NbO(PO4) (Pna21): calculated and measured properties

Volume
- calculated, r2SCAN meta-GGA: 14.51 Å³/atom
- measured: 14.13 Å³/atom (diffraction)